1. quadruple perovskite Mn4Cu3CaO12, Re_Mn, 1/8 substitution: HSE06 hybrid DFT (remark: doubtful) calculated widest band gap in the vicinity of the Fermi level 0.280 eV, calculated energy separation between the highest filled and lowest empty states 0.000 eV, net spin magnetisation per cell 18 Bohr magnetons, maximum atom-resolved spin moment 3.188 Bohr magnetons
2. AlNaCs2F6 (Fm-3m): MN12-SX calculated widest band gap in the vicinity of the Fermi level 9.161 eV, calculated energy separation between the highest filled and lowest empty states 9.161 eV
3. Mn2Sr2OSe2F2 (I4/mmm), S_Se, 1/8 substitution: HSE06 hybrid DFT calculated widest band gap in the vicinity of the Fermi level 2.766 eV, calculated energy separation between the highest filled and lowest empty states 2.766 eV, net spin magnetisation per cell 0.000 Bohr magnetons, maximum atom-resolved spin moment 4.246 Bohr magnetons
4. BaBr2 (P31m): GW (G0W0@r²SCAN) calculated widest band gap in the vicinity of the Fermi level 5.922 eV, calculated energy separation between the highest filled and lowest empty states 5.922 eV
5. Zn4Cd2MgTe7 (R3m), neutral Mg_Zn (site 4 of 4), calculated in a cell of 42 atoms: DFT (PBEsol) calculated widest band gap in the vicinity of the Fermi level 0.939 eV, calculated energy separation between the highest filled and lowest empty states 0.939 eV
6. BaZrO3 (I4/mcm), Na substituting for Ba, 12.5% Na: HSE06 hybrid DFT (remark: doubtful) calculated widest band gap in the vicinity of the Fermi level 4.772 eV, calculated energy separation between the highest filled and lowest empty states 0.000 eV; vs expt.: undoped BaZrO3 (cubic perovskite, Pm-3m): band gap 5.3 eV
7. AgC2N3 (Pnma), Se_C (site 2 of 2), 1/16 substitution: DD-PBE0 (remark: doubtful) calculated widest band gap in the vicinity of the Fermi level 3.049 eV
8. AlGa5InAs7 (Cm): r²SCAN+D4 calculated widest band gap in the vicinity of the Fermi level 1.014 eV, calculated energy separation between the highest filled and lowest empty states 1.014 eV
9. Ag2KRb3Sb2 (Pm), Sr_K, 1/4 substitution: HSE06 hybrid DFT calculated widest band gap in the vicinity of the Fermi level 1.508 eV, calculated energy separation between the highest filled and lowest empty states 0.000 eV
10. MgCa2O3 (P-3m1), Cu_Mg, 1/4 substitution: DFT (PBEsol) calculated widest band gap in the vicinity of the Fermi level 2.853 eV, calculated energy separation between the highest filled and lowest empty states 0.000 eV
11. H-type La2Si2O7 (P-1), neutral V_La (site 2 of 4), calculated in a cell of 44 atoms: N12 calculated widest band gap in the vicinity of the Fermi level 2.938 eV, calculated energy separation between the highest filled and lowest empty states 0.043 eV
12. zinc-blende BeS (F-43m), Bi_S, 1/27 substitution: mBJ calculated widest band gap in the vicinity of the Fermi level 2.103 eV, calculated energy separation between the highest filled and lowest empty states 0.000 eV; vs expt.: undoped BeS (F-43m): band gap 5.5 eV
13. TiHf4S10 (P-3m1), neutral V_Hf (site 1 of 2), calculated in a cell of 45 atoms: HSE06+D3(BJ) calculated widest band gap in the vicinity of the Fermi level 1.228 eV, calculated energy separation between the highest filled and lowest empty states 1.228 eV
14. rhombohedral Al4C3 (R-3m), Ge_C (5-fold site), 1/27 substitution: OFR2 calculated widest band gap in the vicinity of the Fermi level 0.631 eV, calculated energy separation between the highest filled and lowest empty states 0.631 eV; vs expt.: undoped Al4C3 (R-3m): band gap 3.0 eV (approximate value)
15. Al3Ga4As7 (P1), Pb_Al (site 2 of 2), 1/6 substitution: TASK (remark: doubtful: the moment doesn't fit the electron count, so bands are partly filled on this k-mesh) calculated widest band gap in the vicinity of the Fermi level 1.050 eV, calculated energy separation between the highest filled and lowest empty states 0.000 eV
16. In2Te5 (C2/m), neutral V_Te (next to 4 Te), calculated in a cell of 35 atoms: DD-r²SCANH (remark: doubtful: the step to a band edge, which was taken from another method's bands, may not hold here) calculated widest band gap in the vicinity of the Fermi level 0.588 eV, calculated energy separation between the highest filled and lowest empty states 0.588 eV
17. Ag3Cu3P2S8 (P1), Au substituting for Ag (site 3 of 3), 1 in 6: PBE0 calculated widest band gap in the vicinity of the Fermi level 3.007 eV, calculated energy separation between the highest filled and lowest empty states 3.007 eV; vs expt.: undoped Ag1.5Cu1.5PS4 (alloy, Pmn21): band gap 2.37 eV (diffuse reflectance)
18. TeS (P212121), neutral V_S (site 1 of 2), calculated in a cell of 32 atoms: rVV10 calculated widest band gap in the vicinity of the Fermi level 0.478 eV, calculated energy separation between the highest filled and lowest empty states 0.478 eV
19. Cd4MgSeTe4 (Cm), Br_Te (site 1 of 4), 1/12 substitution: r2SCAN meta-GGA calculated widest band gap in the vicinity of the Fermi level 1.332 eV, calculated energy separation between the highest filled and lowest empty states 0.000 eV
20. IrBa2O4 (P4/mmm), Cl_O, 1/16 substitution: HSE06 hybrid DFT (remark: not the ground state) calculated widest band gap in the vicinity of the Fermi level 1.729 eV, calculated energy separation between the highest filled and lowest empty states 1.729 eV, net spin magnetisation per cell 11 Bohr magnetons, maximum atom-resolved spin moment 1.415 Bohr magnetons; vs expt.: IrBa2O4 (I4/mmm): band gap 0.11 eV (film, 295 K, optical absorption edge)
21. matlockite-type BaFI (P4/nmm), neutral F interstitial, 24-atom cell: DFT (PBEsol) calculated widest band gap in the vicinity of the Fermi level 3.150 eV, calculated energy separation between the highest filled and lowest empty states 0.000 eV
22. scheelite-type MoSrO4 (I41/a), Cd_Sr, 1/4 substitution: evGW0@r²SCAN calculated widest band gap in the vicinity of the Fermi level 5.502 eV, calculated energy separation between the highest filled and lowest empty states 5.502 eV
23. AgC4N3 (Ima2), Cu_Ag, 1/4 substitution: DFT-LDA calculated widest band gap in the vicinity of the Fermi level 2.541 eV, calculated energy separation between the highest filled and lowest empty states 2.541 eV
24. ThCs2Br5I (I4mm), neutral I_i, calculated in a cell of 36 atoms: r2SCAN meta-GGA calculated widest band gap in the vicinity of the Fermi level 3.064 eV, calculated energy separation between the highest filled and lowest empty states 0.483 eV